Calculated properties

crystal & space group & system & experiment & method & remark & result \\
\hline
Ge3Si3N8 & R3 & -2.4% biaxial strain in the (10-10) plane, other dimensions held & - & PBE0@PBE & - & calculated electronic band gap 5.82 eV \\
AlNbO$_{4}$ & #115 & - & - & GGA-PBE & doubtful: it includes the strain energy of another functional's geometry & formation energy -2.58 eV/atom \\
Nb2AlNi & Pmm2 & at 8 GPa & - & GGA-PBE & - & volume per atom 14.9 Å3/atom \\
Cu2ZnGeSe4 & I-4 & - & Cu2ZnGeSe4 (I-42m): volume = 21.73 Å³/atom (diffraction) & PET-MAD-S 1.6 (machine-learned potential) & - & volume per atom 21.8 Å3/atom \\
Ge$_{5}$Si & #156 & - & - & Tersoff (force field) & - & volume per atom 22.2 Å3/atom \\
Sr$_{2}$TiRuO$_{6}$ & #123 & -0.75% biaxial strain in the (001) plane & - & PET-OMAD-S (machine-learned potential) & - & strain-induced change in total energy 1.419 meV/atom; mean in-plane stress (negative in compression) -2.598 GPa \\
Ba$_{2}$RuNbO$_{6}$ & #123 & - & - & r²SCAN & - & electronic density of states near the Fermi level (within about 0.2 eV) 0.203 states/eV per atom; spin polarization ratio near the Fermi energy -72.55 %; maximum site-projected spin moment 0.927 μB \\
AuNi$_{2}$Sn & #40 & - & - & SevenNet-l3i5 (machine-learned potential) & - & compression modulus 126 GPa \\
GaYP$_{2}$ & #156 & - & - & GGA-PBE & - & volume per atom 26.1 Å3/atom \\
Li3AgAuCl5 & Imm2 & - & - & PBE+D3(BJ) & - & volume per atom 18.4 Å3/atom \\
MoAl$_{5}$ & #167 & - & - & DFT-LDA & - & electronic density of states near the Fermi level (within about 0.4 eV) 0.251 states/eV per atom \\
sinoite (Si$_{2}$N$_{2}$O) & - & +2.4% biaxial strain in the (010) plane & unstrained Si2N2O (Cmc21): volume = 11.70 Å³/atom (diffraction) & GGA-PBEsol & - & volume per atom 12.4 Å3/atom \\
Hg$_{2}$SSe & #1 & - & - & GGA-PBEsol & - & volume per atom 27.2 Å3/atom \\
Ta2SnPbS4 & P-6m2 & - & - & GGA-PBE & doubtful: it includes the strain energy of another functional's geometry & formation energy -0.86 eV/atom \\
In$_{2}$ScAl$_{2}$N$_{5}$ & #160 & - & - & PBE+SOC & - & calculated minimum direct band gap 1.315 eV \\
IrPtNiAl$_{3}$ & #99 & - & - & PET-OMat-S (machine-learned potential) & - & lowest q = 0 optical phonon frequency ν$_{opt}$ (minus sign if imaginary) 63.69 cm⁻¹ \\
Ga$_{2}$TeSe & #187 & at 4 GPa & GaTe0.5Se0.5 (alloy, monoclinic, C2/m): band gap = 1.8 eV (nanostructure, photoluminescence) & GW (G0W0@PBE) & doubtful: the step to a band edge, which was taken from another method's bands, may not hold here & calculated minimum direct band gap 0.901 eV \\
HfS$_{2}$ & - & 2D form & - & GGA-PBE & - & electron affinity χ 5.09 eV \\
Co$_{2}$SiGe & #26 & +1.6% uniaxial strain along [100] & - & PET-OMat-S (machine-learned potential) & - & volume per atom 12.6 Å3/atom \\
NaNbS$_{2}$ & #194 & - & a = 3.336, c = 14.52 Å & GGA-PBEsol & - & density 4.278 g/cc; mean nearest-neighbour distance 2.562 Å; a-axis lattice constant 3.374 Å; c 14.17 Å; average Na-site bond length (14 nearest neighbors) 3.149 Å \\
L11 CoPt & R-3m & spins alternating (10-11) planes & CoPt (CuAuI type, P4/mmm): ordered moment = 1.6 μB (for Co, atomically ordered) & GGA-PBEsol & - & electronic density of states near the Fermi level (within about 0.4 eV) 1.690 states/eV per atom; maximum site-projected spin moment 1.550 μB; ΔE vs. the FM-initialized calculation 190.9 meV per Co atom \\
Na$_{2}$Mn$_{3}$VO$_{8}$ & #166 & - & - & GGA-PBEsol & - & magnetic moment 0.71 μ_B/atom \\
InB$_{3}$P$_{4}$ & #215 & - & - & GGA-PBE & - & a-axis lattice constant 4.930 Å; density 3.757 g/cc; mean nearest-neighbour distance 2.107 Å; shortest In nearest-neighbour distance 2.362 Å; maximum first-shell In–neighbour separation r$_{max}$ 2.362 Å \\
rock salt HfC & #225 & -2.4% biaxial strain in the (001) plane, other dimensions held & - & GGA-PBE & - & electronic density of states near the Fermi level (within about 0.2 eV) 0.140 states/eV per atom; strain-induced change in total energy 29.85 meV/atom; mean in-plane stress (negative in compression) -16.98 GPa \\
CsO & #71 & at 1 GPa & - & DFT-LDA & - & lowest q = 0 optical phonon frequency ν$_{opt}$ (minus sign if imaginary) 81.24 cm⁻¹ \\
TiNbMo$_{2}$ & #44 & -1.6% uniaxial strain along [100] & - & r²SCAN & - & maximum first-shell Ti–neighbour separation r$_{max}$ 3.198 Å; avg. transverse strain ε$_{T}$ 0.496 % \\
GaAl3O6 & R32 & R32 order with 50% unlike pairs & - & GGA-PBE & - & ΔE vs. R3 order 7.438 meV/atom \\
Sn5SbAs6 & Cm & on the lattice of Bi5SbAs6 & - & GGA-PBE & - & mean nearest-neighbour distance 2.644 Å; average Sn-site bond length (6 nearest neighbors) 3.188 Å \\
GaBNP & P3m1 & - & - & HSE & - & calculated electronic band gap 1.35 eV \\
BiGaSe2Te & R3m & - & - & optB88-vdW & - & volume per atom 28.8 Å3/atom \\
Cd$_{3}$S$_{2}$Te & #156 & -1% biaxial strain in the (0001) plane & - & CHGNet 0.3.0 (machine-learned potential) & - & volume per atom 28.9 Å3/atom \\
LaYSc$_{2}$O$_{6}$ & #6 & at 3 GPa & - & WC & - & hole conductivity effective mass (directional harmonic mean) 2.202 m_e \\